Q: What does HSE06@PBE give for monoclinic CsRbLi4Cl6 in C2/m, #12 (-0.5% biaxial strain parallel to (001))?
A: The calculated Eg is 6.45 eV.

Task: estimate the DFT-PBE result for rhombohedral Al4Ga3As7 in R3m, #160 (R3m-type order, 14% pairs of dissimilar atoms).
Answer: calculated Eg 0.77 eV

Q: What does DFT-PBE give for monoclinic InLiO in C2/m, #12 (at 2 gigapascals)?
A: The calculated Eg is 0.00 eV.

Q: What does PBE0@PBE give for monoclinic disodium carbonate in C2/m, #12 (+0.75% biaxial strain parallel to (001))?
A: The calculated Eg is 6.44 eV.

Task: estimate the HSE06@PBE result for monoclinic zirconium chloride in P2/c, #13.
Answer: calculated Eg 5.18 eV

Q: What does WC+SOC give for L10 NiFe in P4/mmm?
A: The calculated Eg is 0.00 eV.

Task: estimate the DFT (LDA) result for rhombohedral In4GaAl2P7 in R3m, #160.
Answer: calculated Eg 0.52 eV

Q: What does HSE06@PBE give for rhombohedral ordered GaTe0.5Se0.5 in R3m, #160?
A: The calculated Eg is 0.74 eV.
Measurements on GaTe0.5Se0.5 (alloy, monoclinic, C2/m) find a band gap of 1.8 eV (nanostructure, photoluminescence).

Task: estimate the HSE06@PBE result for a sheet of Sb4SSe2Te3.
Answer: calculated Eg 1.02 eV

Task: estimate the HSE06@PBE result for alpha-calcium difluoride.
Answer: calculated Eg 9.20 eV
Experiment gives it a band gap of 12.0 eV (298 K).

Q: What does r2SCAN+rVV10 give for Sr2SbNbO6 in P4/mmm?
A: The calculated Eg is 0.00 eV.

Task: estimate the B3LYP result for zinc-blende AlP in F-43m (+1.6% uniaxial strain along [110]).
Answer: calculated Eg 2.86 eV
Experimentally, unstrained AlP (F-43m) has a band gap of 2.43 eV.

Task: estimate the DFT-r2SCAN result for monoclinic TiSiC2 in Cm, #8 (+0.8% biaxial strain parallel to (001)).
Answer: calculated Eg 1.19 eV

Q: What does DFT-PBE give for tetragonal CsPbClBr2 in P4/mmm, #123?
A: The calculated Eg is 1.70 eV.
Measurements on CsPbClBr2 (phase not stated) find a band gap of 2.57 eV (polycrystal).

Task: estimate the DFT (LDA) result for orthorhombic BaCa2Ti3O9 in Cmmm, #65.
Answer: calculated Eg 1.77 eV

Task: estimate the HSE06@PBE result for tetragonal silicon(IV) oxide in I4/mmm, #139.
Answer: calculated Eg 7.06 eV
When SiO2 (amorphous, fused silica) is measured, the band gap is 9.0 eV (298 K).

Q: What does r2SCAN+D3(BJ)-ATM give for orthorhombic TiSi2O6 in C222, #21 (at 3 gigapascals)?
A: The calculated Eg is 4.87 eV.

Task: estimate the PBEsol+D3 result for pyrite-type tin(IV) oxide in Pa-3, #205.
Answer: calculated Eg 0.45 eV
As measured, SnO2 (rutile, P42/mnm) has a band gap of 3.7 eV.

Q: What does DFT-PBE give for a sheet of Sb2SeTe2?
A: The calculated Eg is 0.78 eV.

Task: estimate the DFT-PBEsol result for BaCaSn2O6 in P4/mmm (on the lattice of BaCaTi2O6).
Answer: calculated Eg 2.81 eV

Task: estimate the PBE+U result for TaNbO5 in C2/m.
Answer: calculated Eg 1.68 eV

Task: estimate the mBJ result for monoclinic ordered Hf0.5Ti0.5O2 in Pc, #7.
Answer: calculated Eg 3.81 eV
In the lab, Hf0.5Ti0.5O2 (orthorhombic, Pbcn) shows an optical gap of 3.42 eV (nanostructure, nanocrystalline sputtered film, allowed indirect transition, optical transmission).

Q: What does GFN1-xTB (tight binding) give for orthorhombic NbWMo2S8 in Imm2, #44 (+1.5% biaxial strain parallel to (010))?
A: The calculated Eg is 0.00 eV.

Task: estimate the PBE0 result for trigonal YAlN2 in P3m1, #156.
Answer: calculated Eg 3.68 eV